Simulation summary

Calculations on Na2CaMgAs2 in P-4m2 with BLYP (remark: without LO-TO splitting) yield a highest zone-center phonon of 250 cm⁻¹. With DFT-PBEsol, we obtain for Sc$_3$ZrAs$_2$ in P$\bar{4}$m2, tetragonal (in the Sc$_3$ZrSb$_2$ lattice) a density of states within about 0.2 eV of the Fermi level of 0.880 states/eV per atom, a Drude plasma energy (mean over directions) of 2.699 eV, a Drude plasma energy (in the basal plane) of 3.105 eV, a Drude plasma energy (along c) of 1.606 eV, a resistivity times mean free path, ρλ (mean over directions) of 19.68 10⁻¹⁶ Ω m² and a resistivity times mean free path, ρλ (in the basal plane) of 15.20 10⁻¹⁶ Ω m². With DFT (r2SCAN), we obtain for Sc$_3$Se$_2$S$_2$ in C2/m, monoclinic ((001) in-plane biaxial strain of +3%, no out-of-plane cell relaxation) (remark: without LO-TO splitting) a highest zone-center phonon of 289 cm⁻¹. Calculations on Sr$_6$S$_5$Se in C2/m, monoclinic ((001) plane strained biaxially by +1.5%) with DFT-PBEsol yield a volume of 28 Å³ per atom. Calculations on Pd$_4$Sn in P2/m, monoclinic with hybrid DFT (HSE06) yield a volume of 17 Å³ per atom. Calculations on caesium lead bromide (CsPbBr$_3$) in I4/mcm, tetragonal with DFT (LDA) yield a volume of 37 Å³ per atom. When CsPbBr3 (Pnma) is measured, the volume is 39.66 Å³/atom (293 K, diffraction). With DFT-PBEsol, we obtain for Ga5BP6 in Pmm2 a lowest optical phonon at the zone centre (negative if imaginary) of 77.62 cm⁻¹. With optB88-vdW, we obtain for CoNiAl$_2$ in Cm, monoclinic a density of states within about 0.2 eV of the Fermi level of 0.569 states/eV per atom and a mean Fermi velocity of 3.223 10⁵ m/s. Calculations on Ti$_2$CdN in Cmcm, orthorhombic with DFT-PBEsol yield a volume of 14 Å³ per atom. With HISS, we obtain for sodium tetrathiotantalate (Na$_3$TaS$_4$) in I$\bar{4}$2m, tetragonal a calculated band gap of 4.2 eV. With PET-OMAD-S (machine-learned potential), we obtain for SrScGa in P4/nmm, tetragonal an elastic constant C44 of 15.15 GPa, a Poisson's ratio (Hill average) of 0.276, a longitudinal speed of sound in a polycrystal of 3.967 km/s, a transverse speed of sound in a polycrystal of 2.206 km/s and an elastic Debye temperature of 242.0 K. With vdW-DF-cx, we obtain for Ag$_2$GeTe$_3$ in Cm, monoclinic a density of states within about 0.4 eV of the Fermi level of 0.289 states/eV per atom. With PET-MAD-S 1.6 (machine-learned potential), we obtain for In$_2$PtAg in P4/mmm, tetragonal (remark: doubtful: it relaxed to a cell whose proportions differ from the given one's by over 8%) a volume of 19 Å³ per atom. With hybrid DFT (HSE06), we obtain for CuAu2AgIn in P3m1 a density of states within about 0.2 eV of the Fermi level of 0.228 states/eV per atom. Calculations on In$_2$GaF$_5$ in I4mm, tetragonal with DFT (LDA) yield a volume of 18 Å³ per atom. With DFT-PBEsol, we obtain for WTiC in P$\bar{3}$m1, trigonal (in the WMoC lattice) a resistivity times mean free path, ρλ (along c) of 21.61 10⁻¹⁶ Ω m². Calculations on InAlN2 in Cm with hybrid DFT (HSE06) yield a calculated band gap of 2.3 eV. Measurements on Al0.5In0.5N (alloy, wurtzite, P63mc) find an optical gap of 2.56 eV (film, sputtered on sapphire, degenerate n-type 10^20-10^21 cm-3, Burstein-Moss shifted). Calculations on Cu$_2$Al$_2$Se$_3$S in C2, monoclinic with r2SCAN+SOC yield an energy of mixing from CuAlSe2 and CuAlS2 in the I-42d structure of 4.353 meV/atom. Calculations on ordered Sc$_2$Se$_{2.5}$S$_{0.5}$ in Pm, monoclinic with TPSS (remark: doubtful: it includes the strain energy of another functional's geometry) yield a formation energy of -1.8 eV per atom. Calculations on chalcopyrite copper aluminium ditelluride ((100) plane strained biaxially by +1.5%) with r2SCAN+D3(BJ)-ATM yield a volume of 27 Å³ per atom. Calculations on La$_2$SnSe$_4$ in C2/m, monoclinic with hybrid DFT (HSE06) yield a calculated smallest direct gap of 1.887 eV. With r2SCAN+D3(BJ), we obtain for CaCu2Sn2 in C2/m (-1% uniaxial strain along [001]) a volume of 21 Å³ per atom. Calculations on LaIrGa$_3$ in I4mm, tetragonal with MACE-MPA-0 (machine-learned potential) yield an elastic constant C44 of 32.81 GPa, a Poisson's ratio (Hill average) of 0.342, a longitudinal speed of sound in a polycrystal of 3.540 km/s, a transverse speed of sound in a polycrystal of 1.735 km/s and an elastic Debye temperature of 212.2 K. Calculations on MoPt in P4/mmm with DFT-PBEsol yield an elastic Debye temperature of 421.6 K.